Simulation summary

## IrTi5 [C2/m]
HSE12+SOC results
calculated energy gap: 0.00 eV

## SnO [Pnma]
DSH results
calculated energy gap: 2.49 eV
experiment: SnO (P4/nmm): band gap = 0.7 eV

## AlInSbAs [R3m]
PBEsol+D3(BJ) results
calculated energy gap: 0.00 eV

## Ti3NbSe3Te5 [P3m1]
HSE06 results
calculated energy gap: 0.00 eV

## ordered Mg0.5Zn0.5O [Cm]
PBEsol results
calculated energy gap: 1.76 eV
experiment: Mg0.5Zn0.5O (alloy): band gap = 4.5 eV (film)

## Ga4AlNP4 [P1], (001) biaxial strain, ε_∥ = -2.4%, ε_⊥ = 0
r2SCAN results
calculated energy gap: 1.76 eV

## half-Heusler BiNiY [F-43m], under biaxial strain of +2% in the (001) plane
HSEsol results
calculated energy gap: 0.18 eV

## ordered PbS0.625Se0.375 [Cm], Cm configuration, 42% heteroatomic pairs
HSE06 results
calculated energy gap: 0.85 eV

## Sn2H2Cl4 [P21/c], -1% biaxial strain in the (001) plane
HSE06 results
calculated energy gap: 4.36 eV

## ordered In0.8Ga0.2N [I-4m2]
HSE06 results
calculated energy gap: 0.79 eV
experiment: In0.8Ga0.2N (alloy, P63mc): band gap = 0.98 eV (film, 10 K, photoluminescence)

## Zn4FeSc2Ge2 [I4/mmm], in the Sc2FeAl4Ge2 lattice
PBEsol results
calculated energy gap: 0.00 eV

## Bi-IV [Cmce], -0.75% biaxial strain in the (010) plane
HSE06 results
calculated energy gap: 0.00 eV
experiment: Bi (phase not stated): band gap = 0.8 eV (monolayer, planar honeycomb bonded to SiC(0001), topologically nontrivial gap)

## LiLu2FeO6 [R-3], spins up-up-down
r2SCANh results
calculated energy gap: 2.21 eV

## Cu2Ni5Ti [I4/mmm], (001) biaxial strain, ε_∥ = +1.6%, ε_⊥ = 0
r2SCAN+rVV10 results
calculated energy gap: 0.00 eV

## GaSeF [P63mc]
HSE12 results
calculated energy gap: 1.77 eV

## VNiSc2O6 [R3]
r2SCAN results
calculated energy gap: 0.00 eV

## NiPd5Si3 [I-4m2], -0.5% uniaxial strain along [100]
PBEsol results
calculated energy gap: 0.00 eV

## vanadium-gallium (V3Ga) [P63/mmc]
PBEsol results
calculated energy gap: 0.00 eV
experiment: V3Ga (Pm-3n): band gap = 0 eV (a metal, no gap)

## SrTiIrAl [F-43m]
B1WC results
calculated energy gap: 1.09 eV

## InAgPd2Sc4 [R-3m], under biaxial strain of -1% in the (11-20) plane
PBEsol results
calculated energy gap: 0.00 eV

## HgK2SiSSe3 [Cm]
r2SCANh results
calculated energy gap: 1.50 eV

## CaSr2BaS4 [Cmmm], (001) biaxial strain, ε_∥ = -3%, ε_⊥ = 0
HSE06 results
calculated energy gap: 3.06 eV

## M'-lutetium tantalate, under biaxial strain of +1% in the (100) plane
PBEsol results
calculated energy gap: 4.02 eV

## Sn2Pb2SeTe3 [P3m1], on the lattice of Sn2Hg2SeTe3
vdW-DF-C09 results
calculated energy gap: 0.00 eV

## Cu2HgSc2S5 [Cm]
HSE06 results
calculated energy gap: 2.10 eV

## A15 Nb3Sn [Pm-3n]
HISS results
calculated energy gap: 0.00 eV
experiment: band gap = 0 eV (A15, a metal, no gap)

## Ga2Cu3Ti5 [P3m1]
rev-vdW-DF2 results
calculated energy gap: 0.00 eV

## La5As4Bi [I4/mmm], -3% uniaxial strain along [110]
v2-sregTM results
calculated energy gap: 0.00 eV

## C18H12N4 [P-1]
RS-DDH results
calculated energy gap: 3.00 eV

## WTa3Se8 [R-3m]
HSE06 results
calculated energy gap: 0.00 eV

## RuBiK2O6 [Fm-3m]
MS2 results
calculated energy gap: 0.00 eV

## WSn3Te2S2Se4 [Pm], in the Mo3WTe2S2Se4 lattice
HSE06 results
calculated energy gap: 0.00 eV